First-principles data

Pu₄As₃P (space group Pm3̄m) / GGA-PBEsol / volume per atom: 23.4 Å3/atom
Cd4HgS5 (space group Imm2) / HSE / volume per atom: 25.6 Å3/atom
CrFe₅Pd₂ (space group I4/mmm) / GGA-PBEsol (remark: doubtful) / volume per atom: 11.8 Å3/atom
AlGa₃S₆ (space group Cm) / GGA-PBEsol / volume per atom: 24.1 Å3/atom
HfAs (space group Cmcm) / PET-MAD-S 1.6 (machine-learned potential) / volume per atom: 19.3 Å3/atom
Ti₂RhPtCuAgAl₂ (space group I4̄) / HSE / volume per atom: 14.7 Å3/atom
Pt3Cu2 (space group R-3m) / PET-MAD-S 1.6 (machine-learned potential) / volume per atom: 14.0 Å3/atom
Lu₈CNO₆ (space group Fm3̄m) / HSE / volume per atom: 13.2 Å3/atom
alpha-quartz SiO₂ / MACE-MPA-0 (machine-learned potential) / volume per atom: 13.4 Å3/atom; vs measured: volume = 12.56 Å³/atom (diffraction)
Sr₄MgZnAs₄ (space group Cm) / r²SCAN / volume per atom: 28.1 Å3/atom
Cr₂ZrS₄ (space group C2/m) / PET-OMat-S (machine-learned potential) / volume per atom: 18.2 Å3/atom
Ba₃Zn₂NiO₆ (space group C2) / HSE / volume per atom: 16.8 Å3/atom
InSnI₃ (space group R3̄) / GGA-PBEsol / volume per atom: 42.8 Å3/atom
Ru₂CuAl₃ (space group P4/nmm) / SevenNet-l3i5 (machine-learned potential) / volume per atom: 13.5 Å3/atom
Ag₂V₂TiS₆ (space group C2/m) / r²SCAN / volume per atom: 19.6 Å3/atom
BaSr2O3 (space group Immm) / MACE-MPA-0+D3(BJ) (machine-learned potential) / volume per atom: 18.5 Å3/atom